DFT-LDA predicts that Mn in R-3m (at 15 GPa) has a volume of 9.7 Å³/atom. Experimentally, Mn (I-43m) at ambient pressure has a volume of 12.20 Å³/atom (diffraction).

HSE06 hybrid DFT gives CdPtSn2O6 in Cmmm (+0.75% uniaxial deformation along [001]) a volume of 12.5 Å³/atom.

DFT (PBEsol) gives Al3B4N7 in R3m a volume of 7.8 Å³/atom.

optB86b-vdW gives YAuSn in P63mc a volume of 23.2 Å³/atom. Measurements on it find a volume of 22.87 Å³/atom (diffraction).

MACE-MPA-0 (machine-learned potential) predicts that KSrBiI6 in P312 has a volume of 51.2 Å³/atom.

HISS predicts that BeZn4S5 in I-4m2 ((001) biaxial strain, ε = -1.2%) has a volume of 18.2 Å³/atom.

PET-MAD-S 1.6 (machine-learned potential) gives BaGeO3 in R-3 (-0.5% biaxial strain in the (11-20) plane) a volume of 14.0 Å³/atom.

AM05 predicts that rutile RuO2 (+1% uniaxial deformation along [100]) has a volume of 10.3 Å³/atom. In the lab, unstrained RuO2 (P42/mnm) shows a volume of 10.46 Å³/atom (diffraction).

SCAN+rVV10 gives La2Y2TeSe3At4 in Cm a volume of 37.9 Å³/atom.

HSE03 gives NaSbTe2 in R3m a volume of 32.1 Å³/atom.

DFT (PBEsol) predicts that KNaBaSn in F-43m has a volume of 34.4 Å³/atom.

DFT (PBEsol) gives W2MoSi6 in C222 a volume of 13.3 Å³/atom.

vdW-DF2 predicts that TaNbW2Mo8 in P-1 has a volume of 17.2 Å³/atom.

DFT-LDA predicts that B2CSe in I-42d has a volume of 9.5 Å³/atom.

DFT (PBEsol) predicts that YbPdAu4 in F-43m has a volume of 18.6 Å³/atom.

DFT (PBEsol) gives Ni2CuIn in Fm-3m a volume of 12.8 Å³/atom.

HSE06 hybrid DFT gives Rb2NiBr5 in I4mm a volume of 35.8 Å³/atom.

r2SCAN meta-GGA predicts that LuB6 in Pm-3m has a volume of 9.6 Å³/atom.

PET-OMat-S (machine-learned potential) gives Al4BAs3Sb2 in R3m (at 1 GPa) a volume of 23.9 Å³/atom.

r2SCAN meta-GGA gives PtIn in R-3m a volume of 17.7 Å³/atom.

r²SCAN+D3(BJ) gives Cd2Al2Se5 in P-3m1 a volume of 24.3 Å³/atom.

PET-OMat-S (machine-learned potential) predicts that Ge3Si in P-4m2 has a volume of 22.9 Å³/atom.

r2SCAN meta-GGA predicts that c-Na3PSe4 has a volume of 24.3 Å³/atom.

r2SCAN meta-GGA gives Ta2Nb2CN in P3m1 (-1% biaxial strain in the (11-20) plane) a volume of 13.6 Å³/atom.

HSEsol gives WP2 in C2/m (-3% uniaxial deformation along [100]) a volume of 14.0 Å³/atom. As measured, unstrained WP2 (C2/m) has a volume of 14.60 Å³/atom (diffraction).

PET-OMAD-S (machine-learned potential) predicts that InGa5Al2P8 in R3m has a volume of 20.8 Å³/atom.

AM05 predicts that B1 ZnO (+1% uniaxial deformation along [001]) has a volume of 9.7 Å³/atom. Measurements on unstrained ZnO (P63mc) find a volume of 11.90 Å³/atom (293 K, diffraction).

r2SCAN meta-GGA gives Sc2AuCu in Fm-3m a volume of 18.2 Å³/atom.

optB88-vdW predicts that W5TiAl2 in P-4m2 has a volume of 15.6 Å³/atom.

PET-OMAD-S (machine-learned potential) predicts that Nb3MoRu2 in Cmmm has a volume of 15.7 Å³/atom.

PET-MAD-S 1.6 (machine-learned potential) gives Ba6NaCd2In3 in Immm a volume of 39.2 Å³/atom.

PET-OMat-S (machine-learned potential) predicts that BaCaAuAg in F-43m has a volume of 29.8 Å³/atom.